| compound | symmetry | case | method | remark | valence band maximum below the vacuum level [eV] | observed |
|---|---|---|---|---|---|---|
| HfSn$_2$S$_5$Se | Cm | isolated sheet, 1 layer | rev-vdW-DF2 | - | 6.31 | - |
| wurtzite AlN | P63mc | (10-10) surface, 5.4 Å film | HSE06@PBE | - | 6.54 | AlN (P63mc): ionisation energy = 9.5 eV (air-exposed epitaxial film, unchanged after sputter and anneal, synchrotron ARUPS) |
| ordered Mg$_{0.5}$Zn$_{0.5}$O | R3m | (11-20) facet, 6.5 Å film | PBE+D3(BJ) | - | 5.66 | - |
| KSbO3 | R-3 | (10-11) surface, 4.5 Å film | PBEsol+D3 | - | 5.31 | - |
| Sb$_2$Se$_3$ | Pnma | isolated sheet, 2 layers | PBE+D3(BJ) | - | 4.96 | Sb2Se3 (orthorhombic, Pbnm setting, Pnma): ionisation energy = 5.13 eV ((100) face, XPS valence band edge and secondary electron cut-off) |
| Li$_2$AgP | P6$_3$/mmc | (0001) facet, 7.7 Å film | PBE | - | 2.08 | - |
| Ge$_2$Sb$_2$Te$_5$ | Cm | (0 1 0) facet, 12.0 Å film | WC | - | 4.55 | - |
| ordered Sn$_{0.5}$Ge$_{0.5}$Se | Pmc2$_1$ | isolated sheet, 3 layers | PBE0@PBE | doubtful | 4.28 | - |
| ordered Ge$_{0.25}$Si$_{0.75}$ | P3m1 | (11-20) facet, 5.8 Å film, hydrogen-capped | PBEsol | - | 5.13 | - |
| In2GaAlAs4 | Cm | (010) surface, 10.5 Å film | PBE | - | 4.99 | - |
| GaAlO3 | R3c | (11-20) surface, 4.9 Å film | PBE | - | 6.78 | - |
| Si$_3$Ge$_2$Sn | P3m1 | (11-20) facet, 6.1 Å film, hydrogen-capped | LDA | - | 4.68 | - |